Calculated properties

| Crystal | Symmetry | System | Functional | Calculated bandgap [eV] | lab value |
|---|---|---|---|---|---|
| BiSbSTe2 | R3m | - | PBE0@PBE | 1.26 | - |
| hcp Cd | - | - | LDA | 0.00 | band gap = 0 eV (a metal, no gap) |
| rhombohedral MoS2 | - | 2D form, N = 2 layers | r2SCAN+rVV10 | 1.30 | - |
| SiO2 | Pna2_1 | - | PBEsol | 5.71 | SiO2 (amorphous, fused silica): band gap = 9.0 eV (298 K) |
| Ti3ZrO8 | P-42m | - | PBE | 2.43 | - |
| Ga6P5As | C2 | (100) face, 5.9 Å thick layer | HSE06@PBE | 1.00 | - |
| Y2Sc3InN6 | Cm | - | PBEsol | 0.55 | - |
| Th2Al | - | (101)-oriented film, roughly 9 Å in thickness, outermost Al sites occupied by Au | PBEsol | 0.00 | - |
| Ni2SbTe2 | P6_3/mmc | 2D form, N = 3 layers | rev-vdW-DF2 | 0.00 | - |
| ZnSnN2 | P-6m2 | (11-20) face, 3.6 Å thick layer | LDA | 0.00 | - |
| CaO | - | (001) face, 4.8 Å thick layer | LDA | 2.82 | bulk CaO (NaCl type, Fm-3m): band gap = 7.0 eV (approximate value) |
| ordered GaP0.5As0.5 | P3m1 | - | PBE | 0.72 | GaP0.5As0.5 (alloy, F-43m): band gap = 2.0 eV (300 K) |